At the DFT-LDA level, In2Ga5As2Sb5 (Cm) (remark: doubtful: it includes the strain energy of another functional's geometry) shows an E_form of -0.1 eV per atom.

At the PBE+D3(BJ) level, WMo3S7Te (P3m1) (biaxially strained by +2% in the (0001) plane, cell otherwise fixed) shows a ΔE vs. the undeformed cell of 11.25 meV/atom and a half-trace of the in-plane stress tensor (compression negative) of 5.036 GPa.

At the DFT (PBE) level, NbMo2 (I4/mmm) shows a theoretical band gap of 0.0 eV.

According to GLLB-SC, 2H-zinc(II) sulfide (uniaxially strained by -3% along [1-100]) has a me* of 0.20 mₑ. As measured, unstrained ZnS (P63mc) has an electron mass of 0.28 m_e (experimental value quoted from Madelung's 1992 compilation).

According to DFT (PBEsol), Cd6S3SeTe2 (P3m1) ((11-20) biaxial strain, ε = +3%) has a volume per atom of 29 Å³ per atom.

According to HSE06 hybrid DFT, Na3As (P63/mmc) has a theoretical smallest direct gap of 0.748 eV.

At the HSE06@PBE level, cubic perovskite lead metastannate (Pm-3m) shows a theoretical band gap of 2.7 eV. In experiments on PbSnO3 (Fd-3m), the band gap is 2.8 eV (powder, UV-vis diffuse reflectance).

At the DFT (PBE) level, SnGe3O8 (Cmmm) (uniaxially strained by -1.5% along [001]) (remark: doubtful) shows an average high-frequency dielectric constant of 4.619 and a directionally averaged long-wavelength refractive index of 2.149.